formula  symmetry  theory  result  expt.
C13H9FN4O4  P-1  r²SCAN+rVV10  calculated direct gap Eg^dir 1.71 eV  -
Cs6GaSb3  P21/m  HSE06 hybrid DFT  calculated direct gap Eg^dir 1.35 eV; bandgap calculated with spin–orbit coupling (SOC) 1.16 eV; calculated minimum vertical band gap in the presence of SOC 1.27 eV  -
LiTlPb₂Cl₆  R3  HSE06 hybrid DFT  calculated direct gap Eg^dir 4.12 eV; bandgap calculated with spin–orbit coupling (SOC) 3.18 eV; calculated minimum vertical band gap in the presence of SOC 3.25 eV  -
GeP₂  Pbam  r²SCAN+rVV10  calculated direct gap Eg^dir 1.19 eV  -
C₁₂H₁₂Ag₂CoN₈  P-42₁c  HSE06 hybrid DFT  calculated direct gap Eg^dir 4.45 eV  -
SbOF3  P42/mnm  HSE06 hybrid DFT  calculated direct gap Eg^dir 4.39 eV; bandgap calculated with spin–orbit coupling (SOC) 4.16 eV; calculated minimum vertical band gap in the presence of SOC 4.39 eV  -
Cs₃Ac₃PuS₈  R-3m  HSE06 hybrid DFT  calculated direct gap Eg^dir 2.09 eV  -
Cs3MoF6  I4/mmm  HSE06 hybrid DFT  calculated direct gap Eg^dir 3.01 eV  -
MnFeP₄O₁₂  C2/c  r²SCAN+U  calculated direct gap Eg^dir 3.78 eV  -
low-temperature GeS₂  Fdd2  HSE06 hybrid DFT  calculated direct gap Eg^dir 3.60 eV; bandgap calculated with spin–orbit coupling (SOC) 3.53 eV  GeS2 (amorphous): optical gap 3.07 eV (298 K, Tauc gap)
SrAgInF6  P42nm  HSE06 hybrid DFT  calculated direct gap Eg^dir 4.27 eV; bandgap calculated with spin–orbit coupling (SOC) 4.05 eV  -
ZrB12H12  C2/c  HSE06 hybrid DFT  calculated direct gap Eg^dir 1.44 eV  -
MgWO₄  P2/c  GW (G0W0@r²SCAN)  calculated direct gap Eg^dir 5.30 eV; quasiparticle renormalization factor Z at the VBM 0.75; quasiparticle weight at the conduction band minimum 0.80; bandgap calculated with spin–orbit coupling (SOC) 4.99 eV; calculated minimum vertical band gap in the presence of SOC 5.29 eV  band gap 4.06 eV (wolframite, monoclinic), band gap 4.06 eV (wolframite, direct, optical absorption)
double perovskite NiMnSc₂O₆  -  HSE06 hybrid DFT  calculated direct gap Eg^dir 3.38 eV  -
CaEuBi  I4/mmm  HSE06 hybrid DFT  calculated direct gap Eg^dir 0.69 eV  -
C₇H₇N₅  P2₁/c  HSE06 hybrid DFT  calculated direct gap Eg^dir 3.53 eV; bandgap calculated with spin–orbit coupling (SOC) 3.48 eV  -